Simulation summary

Task: estimate the PBE result for tetragonal Al7Cu3Co2Ru2 [P4mm] (+2.4% (001) biaxial strain).
Answer: mean atomic volume 13 A^3/atom

Q: What does PBEsol give for orthorhombic ZnMg2O3 [Immm] (+4.5% (001) biaxial strain)?
A: The mean atomic volume is 10 A^3/atom.

Task: estimate the PBE+D3(BJ) result for hexagonal WNbS2Se2 [P-6m2] (+1% (0001) biaxial strain).
Answer: mean atomic volume 19 A^3/atom

Task: estimate the vdW-DF result for rhombohedral CoFeSi4 [R-3m] ([1-100] axis strained uniaxially by +2.4%).
Answer: mean atomic volume 14 A^3/atom

Q: What does EAM (force field) give for tetragonal Pd2NiFe9 [P4/mmm] (remark: doubtful: it relaxed to a cell whose proportions differ from the given one's by over 8%)?
A: The mean atomic volume is 12 A^3/atom.

Q: What does PET-OMAD-S (machine-learned potential) give for orthorhombic ZrTeO5 [Amm2]?
A: The mean atomic volume is 15 A^3/atom.

Q: What does Stillinger-Weber (force field) give for monoclinic Zn2HgCd3Se6 [Cm]?
A: The mean atomic volume is 26 A^3/atom.

Task: estimate the GFN1-xTB (tight binding) result for W4SeS7 [Cm] (-1.6% biaxial strain in the (100) plane).
Answer: mean atomic volume 17 A^3/atom

Task: estimate the PBE result for cubic PbZrBa2O6 [Fm-3m].
Answer: mean atomic volume 16 A^3/atom

Q: What does PBEsol give for tetragonal Nb2SiN [P4/mmm]?
A: The mean atomic volume is 14 A^3/atom.

Q: What does PBEsol give for alpha-MoGe2 ([100] axis strained uniaxially by +3.6%)?
A: The mean atomic volume is 16 A^3/atom.
Experimentally, unstrained MoGe2 (Pnma) has a volume of 15.65 Å³/atom (diffraction).

Q: What does PBE give for tetragonal InTlCu2Se4 [I-4] ([001] axis strained uniaxially by -1.2%)?
A: The mean atomic volume is 26 A^3/atom.

Task: estimate the PBEsol result for LiCaMg2 [P4/mmm] (+2.4% biaxial strain in the (001) plane).
Answer: mean atomic volume 26 A^3/atom

Q: What does MACE-MPA-0 (machine-learned potential) give for tetragonal Li3Br2I [I4/mmm]?
A: The mean atomic volume is 24 A^3/atom.

Q: What does PBEsol give for trigonal Cd2CaP2 [P-3m1] (-1% (0001) biaxial strain)?
A: The mean atomic volume is 21 A^3/atom.
Measurements on unstrained Cd2CaP2 (P-3m1) find a volume of 22.28 Å³/atom (diffraction).

Q: What does PBEsol give for monoclinic ordered TiSi0.75Ge0.25 [P2/m] (external pressure of 10 GPa)?
A: The mean atomic volume is 14 A^3/atom.

Task: estimate the LDA result for ε-Cu3Sn [Pmmn] (-0.75% biaxial strain in the (001) plane).
Answer: mean atomic volume 13 A^3/atom
In the lab, unstrained Cu3Sn (Pmmn) shows a volume of 14.05 Å³/atom (diffraction).

Task: estimate the PBEsol result for monoclinic Li2H2SbCl [Pm] (external pressure of 7.5 GPa).
Answer: mean atomic volume 13 A^3/atom

Q: What does PBE give for tetragonal FeSr2O3F [P4/nmm] (+1% (001) biaxial strain)?
A: The mean atomic volume is 15 A^3/atom.
Experimentally, unstrained FeSr2O3F (P4/nmm) has a volume of 14.05 Å³/atom (293 K, diffraction).

Task: estimate the rev-vdW-DF2 result for rhombohedral GeSi2C2 [R3m] (external pressure of 0.5 GPa).
Answer: mean atomic volume 13 A^3/atom

Task: estimate the PET-OMat-S (machine-learned potential) result for rhombohedral GaInO3 [R-3] ([11-20] axis strained uniaxially by -3%).
Answer: mean atomic volume 12 A^3/atom
Experiment gives unstrained GaInO3 (P63/mmc) a volume of 11.42 Å³/atom (diffraction).

Task: estimate the PET-OMat-S (machine-learned potential) result for 33R-SiC [R3m] ([1-100] axis strained uniaxially by -1%).
Answer: mean atomic volume 10 A^3/atom
In the lab, unstrained SiC (P3m1) shows a volume of 10.35 Å³/atom (diffraction).

Task: estimate the PBE+U result for rhombohedral V3Cr4KO12 [R-3].
Answer: mean atomic volume 11 A^3/atom

Q: What does SevenNet-0 (machine-learned potential) give for orthorhombic HfSi2O6 [C222] (external pressure of 8 GPa)?
A: The mean atomic volume is 16 A^3/atom.

Task: estimate the PBE+U result for CaGd2HgO5 [I4/mcm].
Answer: mean atomic volume 15 A^3/atom

Q: What does LDA give for orthorhombic YAuH4 [Cmmm] (external pressure of 4.5 GPa)?
A: The mean atomic volume is 10 A^3/atom.

Q: What does SCAN give for tetragonal Ni9PtCo2 [P4/mmm]?
A: The mean atomic volume is 11 A^3/atom.

Task: estimate the PBE+D3(BJ) result for MgGeO2I2 [Pmm2].
Answer: mean atomic volume 21 A^3/atom

Q: What does MACE-MPA-0 (machine-learned potential) give for monoclinic ordered Hf0.5Zr0.5MoC2 [C2/m] (-2.4% (001) biaxial strain)?
A: The mean atomic volume is 11 A^3/atom.

Task: estimate the GFN1-xTB (tight binding) result for SiGe [P3m1].
Answer: mean atomic volume 23 A^3/atom

Q: What does GFN1-xTB (tight binding) give for CoPtNi2Si4 [Pm] (-1% biaxial strain in the (010) plane) (remark: doubtful: it relaxed to a cell whose proportions differ from the given one's by over 8%)?
A: The mean atomic volume is 14 A^3/atom.

Q: What does PET-MAD-S 1.6 (machine-learned potential) give for monoclinic Bi3AgNa2S6 [C2/m] (+0.5% (001) biaxial strain)?
A: The mean atomic volume is 24 A^3/atom.